Mn3NiSi4 in R3 was studied in SevenNet-0 (machine-learned potential), where its GH equals 68.81 GPa, its aggregate Young's modulus Y (VRH) equals 182.3 GPa, its C11 equals 266.7 GPa, its C12 equals 118.4 GPa, its C13 equals 129.8 GPa and its C33 equals 268.9 GPa. calcium indium sulfide in R3m was studied in LDA, where its orientationally averaged effective hole mass (harmonic average) equals 1.494 m_0. VPt4Ni3Si4 in Pm was studied in PBEsol, where its V/N equals 13 Å³/atom. BaMoSe3 in P6_3/mmc (P = 3 GPa) was studied in HSE06, where its calculated VBM–CBM gap equals 0.0 eV. Ti3NbZn8 in P3m1 was studied in PBEsol, where its total magnetic moment per atom equals 0.3 μB per atom. hexagonal gadolinium(III) oxide (+1% (10-10) biaxial strain) was studied in HSE06 (remark: doubtful: the k-points may have missed a band edge, or a crossing of bands), where its calculated VBM–CBM gap equals 5.5 eV. Experiment gives unstrained Gd2O3 (bixbyite, Ia-3) a band gap of 5.3 eV. Within MACE-MPA-0 (machine-learned potential), Ca4AsSe2Cl in I4/mmm is found to have a lowest zone-center optical phonon frequency (negative if imaginary) of 84.49 cm^-1. Within rev-vdW-DF2, cinnabar-type mercuric selenide (+2.4% shear, axes [11-20] and [1-100]) is found to have an orientationally averaged effective hole mass (harmonic average) of 0.869 m_0, a median of the optical transition energies of 2.926 eV, a total energy per atom referenced to zero strain of 0.714 meV atom⁻¹ and a shear component of the stress tensor of 0.360 GPa. In experiments on unstrained HgSe (zinc blende, F-43m), the hole mass is 0.78 m_e (single value). Within PET-OMat-S+D3(BJ) (machine-learned potential), CsKS in Pnma is found to have a GH of 10.00 GPa, an aggregate Young's modulus Y (VRH) of 25.60 GPa, a ν_VRH of 0.280, a longitudinal wave speed cL in a polycrystal of 3.150 km s⁻¹, a S-wave velocity of the polycrystalline material of 1.742 km s⁻¹ and a Debye characteristic temperature from elastic data of 177.9 K. IrCu7 in P-6m2 was studied in SevenNet-0 (machine-learned potential) (remark: without LO-TO splitting), where its maximum zone-center phonon frequency (no LO-TO splitting) equals 248 cm^-1. Within r2SCAN+D4, C6H8N2O2 in P2_1/c ((001) in-plane biaxial strain of +2.4%, no out-of-plane cell relaxation) (remark: doubtful: the cell may not be fully relaxed) is found to have a me* of 2.76 m_0. Within r2SCAN, Y5AgIn4 in P4/mmm is found to have a ΔHf of -0.6 eV atom⁻¹. Within PBEsol, calcium acetylide in I4/mmm (P = 8 GPa) is found to have a lowest zone-center optical phonon frequency (negative if imaginary) of 298.0 cm^-1, a mean high-frequency relative permittivity of 4.636 and a mean long-wavelength refractive index of 2.153. Experimentally, CaC2 (tetragonal, I4/mmm) at ambient pressure has a refractive index of 1.75 (at 589 nm, 298 K). Within r2SCAN+rVV10, alpha-tin(II) selenide in Pnma (-0.75% uniaxial deformation along [001]) is found to have a cell length a of 11.61 Å, a unit-cell parameter b of 4.142 Å, a unit-cell parameter c of 4.538 Å, a volumetric mass density of 6.015 g/cc, a mean NN distance of 2.754 Å and a shortest bond length from Se to its first coordination sphere of 2.754 Å. Measurements on SnSe (orthorhombic Pnma layered) find a = 11.501, b = 4.153, c = 4.445 Å (295 K, earlier experimental crystal structure, on the paper's own axes). Measurements on unstrained SnSe (Pnma) find a density of 6.18 g/cm³ (theoretical (fully dense) density). Within r2SCAN, Ag3SF2 in Immm is found to have a cell length a of 3.438 Å, a unit-cell parameter b of 5.038 Å, a unit-cell parameter c of 11.01 Å, a volumetric mass density of 6.856 g/cc and a mean NN distance of 2.383 Å. Within LDA, C6H7FO3 in P1 is found to have a calculated VBM–CBM gap of 4.7 eV.